PET-MAD-S 1.6 (machine-learned potential) gives ordered Hf0.5Zr0.5O2 (#7) a V/N of 11.3 Å^3/atom.
DFT-r2SCAN predicts that BaSi2 (barium silicide) (#191) has a V/N of 25.4 Å^3/atom. Experimentally, BaSi2 (P6/mmm) has a volume of 26.87 Å³/atom (diffraction).
DFT (LDA) gives Ba2SiVS6 (#164) (same cell size and shape as Ba2TiVS6) (remark: doubtful) a spin polarisation near the Fermi level of 85.34 % and a largest on-site spin moment of 0.913 μB.
DFT (LDA) gives Pb3SnO4 (lead tin oxide) (#6) ((001)-plane biaxial strain: +2%) a V/N of 18.0 Å^3/atom.